DFT results

Task: estimate the PBE+D3 result for the (10-10) surface of MgZnO2 (space group R-3m) (5.3 Å film).
Answer: ionization energy 4.86 eV

Q: What does r2SCAN give for wurtzite InN(10-10) surface (film thickness 12.4 Å)?
A: The ionization energy is 5.23 eV.

Task: estimate the RPBE+D3 result for a (100)-oriented surface of cassiterite (SnO2) (film thickness 4.8 Å).
Answer: ionization energy 7.89 eV
Measurements on SnO2 (P42/mnm) find an ionisation energy of 8.6 eV.

Task: estimate the rev-vdW-DF2 result for a 2D form of W2Se3Te (space group C2/m, #12) (N = 2 layers).
Answer: ionization energy 4.75 eV

Q: What does PBE0 give for tetragonal ZrOS(101) surface (space group P4/nmm, #129) (film thickness 9.3 Å)?
A: The ionization energy is 6.40 eV.

Task: estimate the r2SCAN+D3(BJ) result for a sheet of HfSn2SSe5 (space group Cm) (1 layer).
Answer: ionization energy 6.27 eV

Q: What does r2SCAN give for the (110) surface of In2PAs (space group I-42d) (17.2 Å film)?
A: The ionization energy is 5.23 eV.

Task: estimate the PBE result for the (11-20) surface of ZnSiN2 (space group P3m1) (7.7 Å film).
Answer: ionization energy 5.21 eV

Q: What does PW91 give for a slab model of the (001) surface of LuN (about 10 Å thick, with scandium in place of the outermost lutetium)?
A: The ionization energy is 3.98 eV.

Task: estimate the PBEsol result for Bi2O2Se(101) surface (space group I4/mmm, #139) (film thickness 3.7 Å).
Answer: ionization energy 5.14 eV
In experiments on Bi2O2Se (I4/mmm), the ionisation energy is 5.1 eV (n-type, valence band level).

Q: What does r2SCAN give for WMgSr2O6(100) surface (space group I4/m, #87) (film thickness 8.2 Å)?
A: The ionization energy is 5.53 eV.

Q: What does PBE give for a slab model of the (10-10) surface of Al6C3SeS2 (~10 Å thick ({11-20} of the parent hexagonal lattice))?
A: The ionization energy is 4.72 eV.

Task: estimate the PBEsol result for GaIn2PAs2(010) surface (space group Imm2, #44) (film thickness 4.2 Å).
Answer: ionization energy 4.98 eV

Task: estimate the HSE06 result for Sn2Pb3Se2Te3(010) surface (space group Imm2, #44) (film thickness 9.4 Å).
Answer: ionization energy 4.38 eV

Task: estimate the PBEsol+D3(BJ) result for a 2D form of CdCl2 (space group R-3m, #166) (N = 3 layers).
Answer: ionization energy 7.85 eV

Q: What does PBE+D3(BJ) give for a sheet of α-V2O5 (space group Pmmn) (2 layers)?
A: The ionization energy is 8.77 eV.

Q: What does SCAN give for AlGa2PAs2(11-20) surface (space group P3m1, #156) (film thickness 6.0 Å)?
A: The ionization energy is 5.50 eV.

Q: What does HSE06@PBE give for Zn2CdSe3(10-10) surface (space group P63mc, #186) (film thickness 10.6 Å)?
A: The ionization energy is 6.14 eV.

Q: What does PBE0@PBE give for the (010) surface of TaNbO5 (space group Cm) (7.7 Å film)?
A: The ionization energy is 8.10 eV.

Q: What does HSE06@PBE give for the (001) surface of rock-salt BaO (space group Fm-3m) (11.0 Å film)?
A: The ionization energy is 4.23 eV.
In experiments on BaO (Fm-3m), the ionisation energy is 5 eV (photoemission threshold).

Q: What does PBE give for the (11-20) surface of InBP2 (space group R3m) (7.4 Å film)?
A: The ionization energy is 4.97 eV.

Task: estimate the PBE result for the (110) surface of MgO (space group Fm-3m) (10.5 Å film).
Answer: ionization energy 4.65 eV
Experimentally, MgO (Fm-3m) has an ionisation energy of 9.1 eV (UPS).

Q: What does HSE06 give for a 2D form of WTe2?
A: The ionization energy is 5.03 eV.

Task: estimate the r2SCAN result for a neutral Sn_S center (next to 2 Hf and 1 Sn) in a sheet of SnHf2S6 (periodic cell with 27 atoms) (remark: doubtful: the k-points may have missed a band edge, or a crossing of bands).
Answer: ionization energy 5.47 eV

Q: What does PBE give for zinc-blende CdTe(110) surface (space group F-43m, #216) (film thickness 6.9 Å)?
A: The ionization energy is 5.19 eV.
As measured, it has an ionisation energy of 5.79 eV (single crystal, (110) face, 1x1 surface).

Q: What does revPBE+D3(BJ) give for the (100) surface of Cu3In2AlO6 (space group C2/m) (7.0 Å film)?
A: The ionization energy is 5.40 eV.

Q: What does PBE+D3(BJ) give for a sheet of In3GaSe4 (space group P21/m) (2 layers)?
A: The ionization energy is 5.57 eV.

Q: What does HSE06 give for the (100) surface of TaAs (space group I41md) (3.5 Å film)?
A: The ionization energy is 5.14 eV.

Q: What does HSE06 give for a (100)-oriented surface of rutile (TiO2) (film thickness 6.9 Å)?
A: The ionization energy is 8.87 eV.
Experimentally, TiO2 (P42/mnm) has an ionisation energy of 8.2 eV ((110) face).

Task: estimate the HSE06@PBE result for Al3PAs2(100) surface (space group I-4m2, #119) (film thickness 5.9 Å).
Answer: ionization energy 5.86 eV

Task: estimate the PBE+D3 result for the (11-20) surface of Cd5STe4 (space group R3m) (6.8 Å film).
Answer: ionization energy 5.23 eV

Q: What does r2SCAN give for a (11-20) film of CdS (about 8 Å thick, with Te for the outermost S)?
A: The ionization energy is 5.96 eV.